First-principles data

r²SCAN predicts that Th2Fe17 (space group R-3m, no. 166) has a net spin moment of 2.23 μB per atom. When it is measured, the net moment is 1.6 μB/atom (at 5 K, by SQUID magnetometry, on a powder).